Calculated properties

Q: What does MACE-MPA-0 (machine-learned potential) give for Ge3SnTe4 (R-3m) (remark: without LO-TO splitting)?
A: The ω_max(Γ) is 162 cm-1.

Task: estimate the SevenNet-l3i5 (machine-learned potential) result for TiIrCoIn (F-43m) (on the lattice of ScIrCoIn) (remark: without LO-TO splitting).
Answer: ω_max(Γ) 157 cm-1

Task: estimate the rVV10 result for Sn2NiF6 (P-3) (remark: without LO-TO splitting).
Answer: ω_max(Γ) 388 cm-1

Task: estimate the optB86b-vdW result for B2 TiRu (Pm-3m) (remark: without LO-TO splitting).
Answer: ω_max(Γ) 226 cm-1

Task: estimate the DFT (PBEsol) result for CaAuO2 (C2/m) (on the lattice of SrAuO2) (remark: without LO-TO splitting).
Answer: ω_max(Γ) 555 cm-1

Q: What does PET-OMAD-S (machine-learned potential) give for Mg3Pt2Au (P4/mmm) (-0.75% biaxial strain in the (110) plane) (remark: without LO-TO splitting)?
A: The ω_max(Γ) is 314 cm-1.

Task: estimate the rVV10 result for Ti3S4Se2 (P3m1) (remark: without LO-TO splitting).
Answer: ω_max(Γ) 359 cm-1

Q: What does DFT (PBEsol) give for MnRu2Bi (Fm-3m) (remark: without LO-TO splitting)?
A: The ω_max(Γ) is 206 cm-1.

Q: What does r2SCAN meta-GGA give for Cu2ZnSiS2Te2 (C2) (remark: without LO-TO splitting)?
A: The ω_max(Γ) is 458 cm-1.

Task: estimate the SevenNet-0 (machine-learned potential) result for In2PAs (P3m1) (-2.4% biaxial strain in the (0001) plane) (remark: without LO-TO splitting).
Answer: ω_max(Γ) 308 cm-1

Task: estimate the MACE-MPA-0 (machine-learned potential) result for HfZr2Ru3 (P4/mmm) (-3% uniaxial strain along [001]) (remark: without LO-TO splitting).
Answer: ω_max(Γ) 252 cm-1

Q: What does DFT (PBEsol) give for PtAl3 (Cmcm) (remark: without LO-TO splitting)?
A: The ω_max(Γ) is 375 cm-1.

Q: What does r2SCAN meta-GGA give for CsTlO2 (R-3m) (-2.25% biaxial strain in the (0001) plane, other dimensions held) (remark: without LO-TO splitting)?
A: The ω_max(Γ) is 437 cm-1.

Task: estimate the r2SCAN meta-GGA result for SnGe3C2 (P3m1) (at 2.5 GPa) (remark: without LO-TO splitting).
Answer: ω_max(Γ) 672 cm-1

Task: estimate the MACE-MPA-0+D3(BJ) (machine-learned potential) result for Al4SeS3 (Cm) (remark: without LO-TO splitting).
Answer: ω_max(Γ) 427 cm-1

Task: estimate the DFT (PBEsol) result for FeGa2Te4 (P-42m) (remark: not the ground state; without LO-TO splitting).
Answer: ω_max(Γ) 229 cm-1

Q: What does DFT (PBEsol) give for InGaPSb (P3m1) (-2% biaxial strain in the (0001) plane) (remark: without LO-TO splitting)?
A: The ω_max(Γ) is 308 cm-1.

Q: What does DFT (PBEsol) give for La2B3C (Imm2) (remark: without LO-TO splitting)?
A: The ω_max(Γ) is 742 cm-1.

Task: estimate the SevenNet-l3i5 (machine-learned potential) result for Ca2Ni3As (R-3m) (remark: without LO-TO splitting).
Answer: ω_max(Γ) 245 cm-1

Q: What does r2SCAN meta-GGA give for BaSrAg4Ge2Si2 (Amm2) (remark: without LO-TO splitting)?
A: The ω_max(Γ) is 314 cm-1.

Q: What does r2SCAN+D3(BJ) give for MgVI4 (R-3m) (+1.2% uniaxial strain along [11-20]) (remark: without LO-TO splitting)?
A: The ω_max(Γ) is 281 cm-1.

Q: What does DFT (PBEsol) give for FeCu4S4 (I-42m) (+3% uniaxial strain along [001]) (remark: without LO-TO splitting)?
A: The ω_max(Γ) is 365 cm-1.

Task: estimate the vdW-DF2 result for Rh2ZnIn (P4/mmm) (remark: without LO-TO splitting).
Answer: ω_max(Γ) 171 cm-1

Task: estimate the PET-OMat-S (machine-learned potential) result for NaPbSb (P4/nmm) (remark: without LO-TO splitting).
Answer: ω_max(Γ) 142 cm-1

Task: estimate the PET-OMat-S (machine-learned potential) result for Ca2Li3Ga (Cm) (remark: without LO-TO splitting).
Answer: ω_max(Γ) 319 cm-1

Task: estimate the DFT (PBEsol) result for Ca2AgIn (P4/mmm) (remark: without LO-TO splitting).
Answer: ω_max(Γ) 201 cm-1

Task: estimate the SevenNet-l3i5+D3(BJ) (machine-learned potential) result for MgAg2SnSe4 (I-42m) (+0.5% biaxial strain in the (100) plane) (remark: without LO-TO splitting).
Answer: ω_max(Γ) 278 cm-1

Q: What does PET-OMAD-S (machine-learned potential) give for AuZnIn (F-43m) (remark: without LO-TO splitting)?
A: The ω_max(Γ) is 145 cm-1.

Q: What does DFT (PBEsol) give for HfTaNi4Si4 (Cmmm) (at 10 GPa) (remark: without LO-TO splitting)?
A: The ω_max(Γ) is 588 cm-1.

Task: estimate the DFT (PBEsol) result for CoAl3 (Cmcm) (remark: without LO-TO splitting).
Answer: ω_max(Γ) 424 cm-1

Q: What does SevenNet-l3i5 (machine-learned potential) give for PbTe (lead telluride) (P63/mmc) (+1.6% uniaxial strain along [11-20], other dimensions held) (remark: without LO-TO splitting)?
A: The ω_max(Γ) is 95 cm-1.
Experimentally, unstrained PbTe (rocksalt, Fm-3m) has a highest zone-centre phonon of 31.46 cm⁻¹ (296 K, inelastic neutron scattering).

Task: estimate the DFT (PBEsol) result for PtSiS (Pca21) (remark: without LO-TO splitting).
Answer: ω_max(Γ) 443 cm-1